Simulation summary

| Formula | Symmetry | Case | measured | Functional | Result |
|---|---|---|---|---|---|
| Zn₃Pt₄Ge₅ | P4̄m2, tetragonal | - | - | DFT-r2SCAN | formation enthalpy -0.35 eV atom⁻¹ |
| rhombohedral Bi2Te3 | R-3m | temperature: 300 | - | r2SCAN+rVV10 | phonon thermal conductivity κ_ph in the direction where it is highest, from the Boltzmann equation with r2SCAN at 300 K 2.25 W m⁻¹ K⁻¹; lattice thermal conductivity along the least conductive direction at 300 K (BTE, r2SCAN) 0.70 W m⁻¹ K⁻¹; lattice thermal conductivity anisotropy ratio κ_max/κ_min at 300 K (BTE, r2SCAN) 3.21; mean κ_lat at 300 K with no phonon–isotope scattering (r2SCAN phonon BTE) 1.74 W m⁻¹ K⁻¹; ⟨Γ/ω⟩ (phonon BTE, r2SCAN, 300 K) 2.1 %; phonon mean free path at 50% cumulative lattice thermal conductivity at 300 K (BTE, r2SCAN) 25.3 nm |
| Pb2(NO3)F3 | Cm | - | - | DFT-HSE06 | calculated energy band gap 4.42 eV |
| platinum dibromide | Pnnm, orthorhombic | - | PtBr2 (phase not stated): formation enthalpy -82 kJ/mol (298 K) | r2SCAN+rVV10 | formation enthalpy -0.23 eV atom⁻¹ |
| SnAuNa | Pnma, orthorhombic | - | volume 22.83 Å³/atom (diffraction) | DFT-r2SCAN | V/N 23.3 Å3/atom |
| PbV2O6 | R3m | - | PbV2O6 (Pnma): band gap 2.6 eV | DFT-HSE06 | calculated smallest direct gap 3.17 eV |
| Sb2PoTe2 | P-3m1 | - | - | r2SCAN with spin-orbit coupling | E_inv (r2SCAN, negative for inverted bands) -0.30 eV |
| PbSr₃S₄ | I4/mmm, tetragonal | - | - | DFT-r2SCAN | net magnetization 0.00 μB/atom |
| RuLa₂I | R3̄m, rhombohedral | - | - | r2SCAN+rVV10, from the Fermi surface | mean plasma frequency 3.08 eV |
| chromium difluoride | P2₁/c, monoclinic | - | density 3.79 g/cm³ (298 K) | r2SCAN+U | crystal density 3.81 g/cm3; signed distance to the hull of all other phases (positive above) 14 meV atom⁻¹ |
| Na₅H₅B₆O₁₄ | P1̄, triclinic | - | - | DFT-r2SCAN | net magnetization 0.00 μB/atom |
| Ti₅Na₂O₁₁ | C2/m, monoclinic | - | - | DFT-r2SCAN | static relative permittivity 40.7 |